First-principles data

Q: What does hybrid DFT (HSE06) give for tetragonal CoZn2Nb in P4/mmm?
A: The theoretical energy gap is 0.00 eV.

Q: What does DFT (LDA) give for C2H6Hg in P21/c (at 0.5 GPa) (remark: doubtful)?
A: The harmonic mean of the directional hole effective masses is 2.409 mₑ.

Q: What does BLYP give for cubic Co4IrTa in F-43m?
A: The net magnetization is 0.83 μB per atom.

Task: estimate the DFT (PBEsol) result for rhombohedral Ni2Cu3Pd2 in R3m.
Answer: electronic DOS in a window of about ±0.2 eV centered on the Fermi energy 1.008 states/eV per atom, electron spin polarization in an energy window around E_F -42.76 % and maximum spin magnetic moment on a single atom 0.548 Bohr magnetons

Task: estimate the MEAM (force field) result for MnNi2 in C2/m (+1.5% uniaxial strain along [010]).
Answer: E_strain 1.366 meV per atom and applied uniaxial stress (σ > 0 for tension) 2.493 GPa

Q: What does DFT (PBEsol) give for tetragonal Cu3CoMg4 in P4/mmm (remark: without LO-TO splitting)?
A: The highest-frequency Γ mode without LO–TO splitting is 307 cm-1.

Q: What does PBEsol+DMFT give for orthorhombic Ga3Co4V in Cmmm (Cmmm ordering, 42% unlike pairs)?
A: The largest persistent d-electron local moment in the paramagnet is 0.394 Bohr magnetons, the instantaneous d-shell moment (maximum over sites) is 1.799 Bohr magnetons and the mass enhancement factor is 1.670.

Q: What does rVV10 give for trigonal NbSn2TiSe8 in P3m1?
A: The atomic volume is 25.0 Å³ per atom.

Q: What does MACE-MPA-0 (machine-learned potential) give for rhombohedral FeIr4 in R-3m?
A: The incompressibility is 344 GPa.

Q: What does PET-OMat-S (machine-learned potential) give for tetragonal Cu4Pd4Mg in I4/mmm?
A: The atomic volume is 13.9 Å³ per atom.

Task: estimate the DFT (r2SCAN) result for bcc Ar in Im-3m (at 6 GPa).
Answer: theoretical direct gap E_g,dir 10.25 eV
Experiment gives Ar (fcc, Fm-3m) at ambient pressure a band gap of 14.2 eV.

Q: What does LAK give for monoclinic Fe2RhRuP4 in Pm (remark: doubtful)?
A: The electronic DOS in a window of about ±0.2 eV centered on the Fermi energy is 0.202 states/eV per atom, the electron spin polarization in an energy window around E_F is -38.55 % and the maximum spin magnetic moment on a single atom is 1.178 Bohr magnetons.

Q: What does DFT (PBEsol) give for trigonal Ru3Mo2 in P3m1 (under 4 GPa pressure)?
A: The atomic volume is 14.0 Å³ per atom.

Task: estimate the DFT (PBEsol) result for Sc2O3 in P63/mmc (on the lattice of Ga2O3).
Answer: C33 428.4 GPa, C44 65.96 GPa, isotropic Poisson ratio (VRH) 0.406, longitudinal sound velocity v_l (polycrystalline) 9.625 km s⁻¹, polycrystalline transverse sound velocity 3.836 km s⁻¹ and Debye temperature from elastic constants 595.5 K
Experimentally, Sc2O3 (Ia-3) has a longitudinal speed of sound of 8.8 km/s (at room temperature, by ultrasonic pulse-echo, on a polycrystal) and a transverse speed of sound of 4.8 km/s (at room temperature, by ultrasonic pulse-echo, on a polycrystal). Experimentally, unstrained Sc2O3 (Ia-3) has a Poisson's ratio of 0.288 (polycrystal, 99.8% dense, ultrasonic pulse-echo).

Q: What does DFT (PBEsol) give for triclinic BiSn4Cu2Ni6Sb in P1?
A: The atomic volume is 16.7 Å³ per atom.

Task: estimate the hybrid DFT (HSE06) result for K2Li2HfS4 in C2/m.
Answer: incompressibility 39 GPa